DFT results

Compound & Space group & Case & Functional & Remark & Result & observed \\
\hline
ordered Cd₀.₂₅Hg₀.₂₅Zn₀.₅S & P3m1, #156 & - & GGA-PBEsol & - & lattice parameter a 3.939 angstrom; lattice constant c 13.09 angstrom; density 5.401 g/cm³; nearest-neighbor distance averaged over all atoms 2.374 angstrom; shortest interatomic distance 2.311 angstrom & - \\
WSeTe & - & atomically thin sheet & GGA-PBEsol & - & lattice parameter a 3.382 angstrom; thickness d from the bottommost to the topmost atom 3.487 angstrom & - \\
TaC & I4/mmm, #139 & - & GGA-PBEsol & - & lattice parameter a 3.141 angstrom; lattice constant c 4.446 angstrom; density 14.61 g/cm³; nearest-neighbor distance averaged over all atoms 2.221 angstrom; mean bond length at the Ta site for 6-fold coordination 2.222 angstrom & TaC (fcc, Fm-3m): density = 14.32 g/cm³ \\
LiAg₂ & P3̄m1, #164 & - & GGA-PBE & - & lattice parameter a 2.926 angstrom; lattice constant c 6.856 angstrom; density 7.274 g/cm³; nearest-neighbor distance averaged over all atoms 2.774 angstrom; shortest interatomic distance 2.774 angstrom & - \\
Ga4PbSi & R3m & Mg substituting for Pb, 1 in 4 & GGA-PBEsol & - & lattice parameter a 3.855 angstrom; lattice constant c 28.64 angstrom; average distance from the dopant site to its 7 nearest neighbors 2.892 angstrom; per-atom volume change ΔV/V0 -1.367 % & - \\
Ga₂AlAs₂Sb & P3m1, #156 & - & r²SCAN & - & lattice parameter a 4.123 angstrom; lattice constant c 10.11 angstrom & - \\
TiNb₂Mo₄ & Cm, #8 & substitutional Hf impurity at the Nb site (14-fold site), 1-in-8 replacement & GGA-PBEsol & - & lattice parameter a 4.523 angstrom; cell parameter along the b axis 3.169 angstrom; lattice constant c 15.87 angstrom; average distance from the dopant site to its 14 nearest neighbors 2.992 angstrom; per-atom volume change ΔV/V0 0.688 % & - \\
TiMoN₂ & P3̄m1, #164 & - & GGA-PBEsol & - & lattice parameter a 2.833 angstrom; lattice constant c 5.530 angstrom; density 7.421 g/cm³; nearest-neighbor distance averaged over all atoms 2.128 angstrom; shortest interatomic distance 2.114 angstrom & - \\
In₃GaN₃As & Cm, #8 & ε_biaxial = +1%, strain plane (112̄0) in the ordered-cell basis & GGA-PBEsol & - & lattice parameter a 6.245 angstrom; cell parameter along the b axis 3.526 angstrom; lattice constant c 12.43 angstrom & - \\
ordered ZnSe₀.₅Te₀.₅ & R3m, #160 & substitutional I impurity at the Se site, 1-in-7 replacement & r²SCAN & - & lattice parameter a 4.224 angstrom; lattice constant c 20.56 angstrom; average distance from the dopant site to its 4 nearest neighbors 2.881 angstrom; per-atom volume change ΔV/V0 3.383 % & - \\
hexagonal graphite (C) & - & Li at a substitutional site (site 1 of 2), 2.08% Li-doped & r²SCAN+rVV10 & doubtful: the cell's symmetry or starting geometry may have kept it from a lower structure & lattice parameter a 2.483 angstrom; lattice constant c 6.640 angstrom; average distance from the dopant site to its 3 nearest neighbors 1.698 angstrom; per-atom volume change ΔV/V0 1.644 % & - \\
SnGe₂ & P3m1, #156 & substitutional B impurity at the Ge site (next to 4 Ge), 1-in-16 replacement & GGA-PBEsol & - & lattice parameter a 4.155 angstrom; lattice constant c 10.28 angstrom; average distance from the dopant site to its 4 nearest neighbors 2.196 angstrom; per-atom volume change ΔV/V0 -4.028 % & - \\
InAlO₃ & R3c, #161 & - & r²SCAN & - & lattice parameter a 5.145 angstrom; lattice constant c 13.32 angstrom & - \\
α-Ga₂O₃ & - & substitutional Ge impurity at the Ga site, 12.5% Ge-doped & GGA-PBE & - & lattice parameter a 5.106 angstrom; lattice constant c 13.76 angstrom; average distance from the dopant site to its 6 nearest neighbors 2.055 angstrom; per-atom volume change ΔV/V0 2.453 % & - \\
hcp In & - & Cd at a substitutional site, 2.78% Cd-doped & r²SCAN & - & lattice parameter a 3.329 angstrom; lattice constant c 5.500 angstrom; average distance from the dopant site to its 12 nearest neighbors 3.318 angstrom; per-atom volume change ΔV/V0 -0.773 % & - \\
ordered Ge₀.₇Si₀.₃ & Cm, #8 & - & GGA-PBEsol & - & lattice parameter a 6.868 angstrom; cell parameter along the b axis 3.966 angstrom; lattice constant c 16.34 angstrom & - \\
InSb & P3m1, #156 & substitutional Zn impurity at the In site, 1-in-18 replacement & GGA-PBEsol & - & lattice parameter a 4.573 angstrom; lattice constant c 7.523 angstrom; average distance from the dopant site to its 4 nearest neighbors 2.639 angstrom; per-atom volume change ΔV/V0 -1.882 % & - \\
ordered Sn₀.₅Si₀.₅O₂ & I4₁/amd, #141 & - & GGA-PBE & doubtful & lattice parameter a 6.569 angstrom & - \\
Nb₃B₄ & Immm, #71 & -2% biaxial strain in the (001) plane & GGA-PBE & - & lattice parameter a 3.085 angstrom; cell parameter along the b axis 3.241 angstrom; lattice constant c 14.26 angstrom & Nb3B4 (Immm): a = 3.137, b = 3.305, c = 14.82 Å (diffraction, on the paper's own axes) \\
ordered Sc₀.₅In₀.₅N & R3̄m, #166 & - & GGA-PBEsol & - & lattice parameter a 3.249 angstrom; lattice constant c 15.55 angstrom; density 6.582 g/cm³; nearest-neighbor distance averaged over all atoms 2.261 angstrom; shortest interatomic distance 2.241 angstrom & - \\
ordered Mg₀.₂₅Cd₀.₂₅Zn₀.₅O & P3m1, #156 & - & GGA-PBE & - & lattice parameter a 3.355 angstrom; lattice constant c 21.95 angstrom & - \\
MgInAlO₄ & R3m, #160 & substitutional Ti impurity at the Al site, 1-in-4 replacement & GGA-PBEsol & - & lattice parameter a 3.311 angstrom; lattice constant c 25.42 angstrom; average distance from the dopant site to its 5 nearest neighbors 1.942 angstrom; per-atom volume change ΔV/V0 2.624 % & - \\
Ga5AlN6 & P31m & - & r²SCAN & - & lattice parameter a 5.497 angstrom; lattice constant c 5.161 angstrom; density 5.651 g/cm³; nearest-neighbor distance averaged over all atoms 1.923 angstrom; mean bond length at the Ga site for 4-fold coordination 1.952 angstrom & - \\
α-ScHO2 & Pnma & - & GGA-PBE & - & lattice parameter a 10.36 angstrom; cell parameter along the b axis 3.233 angstrom; lattice constant c 4.807 angstrom & - \\
ordered CdS₀.₅Se₀.₃₇₅Te₀.₁₂₅ & Pm, #6 & - & GGA-PBE & - & lattice parameter a 7.482 angstrom; cell parameter along the b axis 4.322 angstrom; lattice constant c 14.35 angstrom & - \\
PbZnS2 & R-3m & In substituting for Pb, under -4.5% of biaxial strain in the (0001) plane (on the ordered crystal's own axes), 1 in 8 & rev-vdW-DF2 & - & lattice parameter a 3.749 angstrom; lattice constant c 48.26 angstrom; average distance from the dopant site to its 3 nearest neighbors 2.444 angstrom; per-atom volume change ΔV/V0 0.651 % & - \\
In2GaAlSb4 & Pmm2 & Pb substituting for In, 1 in 8 & GGA-PBEsol & - & lattice parameter a 4.502 angstrom; cell parameter along the b axis 8.956 angstrom; lattice constant c 6.371 angstrom; average distance from the dopant site to its 4 nearest neighbors 2.928 angstrom; per-atom volume change ΔV/V0 1.518 % & - \\
Hf3P2 & Pnma & - & GGA-PBEsol & - & lattice parameter a 10.09 angstrom; cell parameter along the b axis 3.552 angstrom; lattice constant c 9.760 angstrom & a = 10.128, b = 3.571, c = 9.868 Å (293 K, diffraction, on the paper's own axes) \\
ordered Sc₀.₆In₀.₂Al₀.₂N & Cm, #8 & - & r²SCAN & - & lattice parameter a 10.47 angstrom; cell parameter along the b axis 3.149 angstrom; lattice constant c 7.684 angstrom & - \\
GaAlO3 & R3c & - & GGA-PBEsol & - & lattice parameter a 4.890 angstrom; lattice constant c 13.20 angstrom; density 5.273 g/cm³; nearest-neighbor distance averaged over all atoms 1.885 angstrom; mean bond length at the Ga site for 6-fold coordination 2.005 angstrom & - \\
PtNiSi & Imm2, #44 & substitutional Pd impurity at the Ni site, (110)-oriented, in-plane biaxial strain of +3%, 1 of 8 sites doped & GGA-PBEsol & - & lattice parameter a 3.770 angstrom; cell parameter along the b axis 3.990 angstrom; lattice constant c 5.642 angstrom; average distance from the dopant site to its 10 nearest neighbors 2.654 angstrom; per-atom volume change ΔV/V0 1.158 % & - \\
ordered Cd₀.₅Zn₀.₅Se & P3m1, #156 & substitutional I impurity at the Se site (next to 3 Cd and 1 Zn), 1-in-18 replacement & GGA-PBE & - & lattice parameter a 4.231 angstrom; lattice constant c 7.012 angstrom; average distance from the dopant site to its 4 nearest neighbors 2.961 angstrom; per-atom volume change ΔV/V0 2.657 % & - \\